Crystal & Space group & System & Method & Remark & Result & experiment \\
\hline
cubic SnRhMnTi & F$\bar{4}$3m & at the lattice parameters of TiMnCoSn & mBEEF & - & maximum atom-resolved spin moment 0.001 μ_B & - \\
MnPd2O6 & P-31m & - & HSE06 hybrid DFT & - & maximum atom-resolved spin moment 3.008 μ_B & - \\
monoclinic Mn$_{6}$SSe$_{2}$Te$_{3}$ & Pm & at the lattice parameters of Mg$_{6}$SSe$_{2}$Te$_{3}$ & HISS & - & maximum atom-resolved spin moment 4.674 μ_B & - \\
CsNdO2 & R-3m & at 4 GPa & HSE06 hybrid DFT & - & maximum atom-resolved spin moment 2.902 μ_B & - \\
orthorhombic CuGeO$_{3}$ & - & under uniaxial strain of -1.5% in the [010] direction & r2SCAN+D3(BJ) & not the ground state & maximum atom-resolved spin moment 0.712 μ_B; strain energy per atom 2.691 meV/atom; tension-positive uniaxial stress -4.892 GPa & - \\
monoclinic CoFe$_{2}$B$_{2}$ & P2/m & - & HSE06 hybrid DFT & doubtful: the run may have ended in a false, metastable or unconverged electronic or spin state & maximum atom-resolved spin moment 2.896 μ_B & - \\
triclinic HgMn$_{3}$Te$_{4}$ & P1 & under uniaxial strain of +3% in the [010] direction & HSE06 hybrid DFT & - & maximum atom-resolved spin moment 4.488 μ_B & - \\
LiLu2RuO6 & P21/c & -1.6% uniaxial strain along [010] & DFT (PBEsol) & - & maximum atom-resolved spin moment 1.620 μ_B; strain energy per atom 1.451 meV/atom; tension-positive uniaxial stress -2.693 GPa & - \\
perovskite RuYO$_{3}$ & - & (010)-plane biaxial strain: +2.4% & HSE06 hybrid DFT & - & maximum atom-resolved spin moment 0.699 μ_B; strain energy per atom 15.53 meV/atom; mean in-plane stress σ$_{∥}$ (positive = tensile) 8.940 GPa & unstrained RuYO3 (Pnma): ordered moment 0.33 μB (for Ru, 1.7 K, neutron powder diffraction) \\
MnCr2SnO6 & R3 & - & PBEsol+SOC & - & maximum atom-resolved spin moment 4.329 μ_B; maximum absolute local orbital moment 0.033 μ_B & - \\
tetragonal CuSrF$_{4}$ & I4/mcm & - & PBEsol+SOC & - & maximum atom-resolved spin moment 0.690 μ_B; maximum absolute local orbital moment 0.040 μ_B & - \\
cubic Ni$_{4}$RuTa & F$\bar{4}$3m & - & DFT (PBEsol) & - & maximum atom-resolved spin moment 0.308 μ_B; Poisson's ratio (Voigt–Reuss–Hill average) 0.292; aggregate compressional wave velocity V$_{P}$ 6.029 km/s; S-wave velocity of the polycrystalline material 3.269 km/s; Debye temperature from elastic constants 476.8 K & - \\
orthorhombic MnTe & Cmc2$_{1}$ & - & B3PW91 & - & maximum atom-resolved spin moment 4.361 μ_B & MnTe (NiAs type, P63/mmc): ordered moment 5 μB (for Mn) \\
trigonal MoTaS$_{3}$Te & P3m1 & (0001)-plane biaxial strain: -2% & HSE06+D3(BJ) & doubtful: the run may have ended in a false, metastable or unconverged electronic or spin state & maximum atom-resolved spin moment 0.010 μ_B & - \\
hexagonal CuGdO$_{2}$ & P6$_{3}$/mmc & - & HSE06+SOC & - & maximum atom-resolved spin moment 6.793 μ_B; maximum absolute local orbital moment 0.012 μ_B & - \\
rhombohedral CrRbS$_{2}$ & R3m & (10$\bar{1}$0)-plane biaxial strain: +1% & MS-PBEl & - & maximum atom-resolved spin moment 3.062 μ_B; strain energy per atom 1.433 meV/atom; mean in-plane stress σ$_{∥}$ (positive = tensile) 1.128 GPa & - \\
La2InFeO6 & R-3 & - & SCAN & not the ground state & maximum atom-resolved spin moment 4.125 μ_B & - \\
orthorhombic FeSr$_{2}$O$_{3}$ & Immm & - & HISS & - & maximum atom-resolved spin moment 3.537 μ_B & FeSr2O3 (phase not stated): ordered moment 3.1 μB (for Fe) \\
orthorhombic BiFeO$_{4}$ & Cmmm & - & HISS & - & maximum atom-resolved spin moment 4.283 μ_B & - \\
vacancy-ordered double perovskite RuCs$_{2}$Br$_{6}$ & - & - & HSE12s & - & maximum atom-resolved spin moment 1.759 μ_B & - \\
tetragonal copper nitroprusside (CuFeC$_{5}$N$_{6}$O) & - & - & DFT (PBEsol) & - & maximum atom-resolved spin moment 0.651 μ_B & - \\
triclinic Nb$_{2}$Cu$_{3}$O$_{8}$ & P$\bar{1}$ & - & HSE06 hybrid DFT & not the ground state & maximum atom-resolved spin moment 0.761 μ_B & ordered moment 0.69 μB (triclinic, polar helicoidal magnetic phase, powder, for Cu, 1.6 K) \\
monoclinic CrCoCu$_{2}$O$_{4}$ & C2/m & (001)-plane biaxial strain: -2.4% & HISS & - & maximum atom-resolved spin moment 2.560 μ_B; strain energy per atom 13.09 meV/atom; mean in-plane stress σ$_{∥}$ (positive = tensile) -8.793 GPa & - \\
monoclinic Mn$_{5}$MgSSe$_{5}$ & Cm & at the lattice parameters of Ca$_{5}$MgSSe$_{5}$ & DFT (PBEsol) & - & maximum atom-resolved spin moment 4.485 μ_B & - \\
GdZnAsO & R-3m & - & DFT (PBEsol) & - & maximum atom-resolved spin moment 6.746 μ_B & - \\
tetragonal FeBa$_{2}$O$_{2}$F$_{2}$ & I4/mmm & - & HSE03 & - & maximum atom-resolved spin moment 3.603 μ_B & - \\
trigonal CoSr$_{2}$BaSi$_{2}$O$_{8}$ & P$\bar{3}$m1 & - & HSE06 hybrid DFT & - & maximum atom-resolved spin moment 2.727 μ_B & - \\
CaMnSe2O8 & C2/m & - & r2SCAN meta-GGA & - & maximum atom-resolved spin moment 4.343 μ_B & - \\
CoCu2SiSe4 & I-42m & - & r2SCAN+rVV10 & not the ground state & maximum atom-resolved spin moment 2.351 μ_B & - \\
half-Heusler BiPtEr & - & (001)-plane biaxial strain: -2% & r2SCAN meta-GGA & - & maximum atom-resolved spin moment 2.846 μ_B; strain energy per atom 10.48 meV/atom; mean in-plane stress σ$_{∥}$ (positive = tensile) -3.433 GPa & - \\
monoclinic FeCaOS & P2$_{1}$ & (100)-plane biaxial strain: -1.2% & DFT-LDA & - & maximum atom-resolved spin moment 3.355 μ_B & - \\
tetragonal Fe$_{2}$Ba$_{2}$OSe$_{2}$F$_{2}$ & I4/mmm & - & HSE06 hybrid DFT & - & maximum atom-resolved spin moment 3.540 μ_B & - \\